Simulation summary

With DFT-PBEsol, we obtain for Nb3V2N5 (I4/mmm) a net magnetic moment of 0.1 μB per atom.
With DFT (r2SCAN), we obtain for Sb (P4/mmm) (remark: doubtful: the k-mesh, or the interpolation on it, may be too coarse) a density of states within about 0.4 eV of the Fermi level of 0.472 states/eV per atom.
Calculations on Fe4GeSi3 (R3) with DFT (LDA) yield a formation energy of -0.6 eV per atom.
Calculations on chalcopyrite-type ZnGeP₂ with GLLB-SC yield a mean electron effective mass of 0.38 electron masses.
With DFT-PBE, we obtain for CuAu-ordered Ga₂PAs (-1% biaxial strain in the (100) plane) a lattice constant c of 5.568 Å, a density of 4.649 g/cm³, a mean distance to the nearest neighbour of 2.406 Å, a shortest distance from As to its first shell of neighbours of 2.448 Å, a longest distance from As to its first shell of neighbours of 2.459 Å and a strain normal to the (100) plane of 0.521 %.
Calculations on WMoS₂Se₂ (Cm) (+3.6% uniaxial strain along [001]) with DFT-PBE yield a calculated smallest direct gap of 1.381 eV. When WMoS2Se2 (alloy, P63/mmc) is measured, the optical gap is 1.74 eV (nanostructure, UV-Vis absorbance).
With DFT-PBE, we obtain for NiAs-type MnSe (P63/mmc) (+0.5% uniaxial strain along [1-100]) a mean transverse strain of -0.135 %.
With DFT (r2SCAN), we obtain for Ta₂CrB₂ (P4/mbm) a volume of 11 Å³ per atom.